Simulation summary

* manganese bromide MnBr₂ (#164): r²SCAN+rVV10 length of lattice vector a 3.831 Å, cell length c 6.246 Å; vs expt.: a = 3.873, c = 6.272 Å
* monoclinic GaTe (C2/m): BEEF-vdW length of lattice vector a 18.738 Å, b 4.184 Å, cell length c 11.033 Å, angle β between lattice vectors a and c 107.62 degrees; vs expt.: a = 17.404, b = 4.077, c = 10.456 Å (on the paper's own axes)
* AlB2-type LuB2 (P6/mmm): r²SCANh length of lattice vector a 3.233 Å, cell length c 3.693 Å; vs expt.: a = 3.246, c = 3.704 Å (hexagonal)
* CsAg5Te3 (P42/mnm): r²SCANh length of lattice vector a 14.813 Å, cell length c 4.610 Å; vs expt.: a = 14.67, c = 4.6 Å